{"formula": "MnMo17S36", "sg": "Amm2", "xc": "HSE06+D3", "remark": "the magnetic order is undecided", "largest site-resolved magnetic moment [μB]": 2.54, "μ_0M_s [T]": 0.01}
{"formula": "Cu6Sn5", "sg": "No. 15", "case": "(110) slab", "xc": "RPBE", "surface energy γ [J m⁻²]": 0.55}
{"formula": "Cs2NiTe2S", "sg": "P-1", "xc": "HSE06 hybrid DFT", "computed E_g (direct) [eV]": 1.61, "computed band-gap energy (incl. SOC) [eV]": 1.61}
{"formula": "Ti2Mo2SnC3", "sg": "No. 194", "xc": "r2SCAN meta-GGA", "ρ_calc [g/cm³]": 7.48, "energy above the convex hull of competing phases [meV per atom]": 57, "cohesive energy [eV per atom]": 6.36, "DOS at the Fermi level [per eV per atom]": 0.53}
{"formula": "alpha-PbO2-type GeO2", "sg": "Pbcn", "observed": "GeO2 (rutile, P42/mnm): band gap = 4.68 eV (10 K, optical absorption)", "xc": "HSE06 hybrid DFT", "computed band gap E_g [eV]": 3.89}
{"formula": "Y3O", "sg": "No. 167", "xc": "r2SCAN meta-GGA", "magnetization M [μB/atom]": 0.00}
{"formula": "VCu", "sg": "No. 129", "case": "(001) slab", "xc": "r2SCAN meta-GGA", "surface energy γ [J m⁻²]": 2.26}
{"formula": "SrMgTe2", "sg": "No. 166", "xc": "r2SCAN meta-GGA", "G [GPa]": 23, "elastic modulus [GPa]": 58}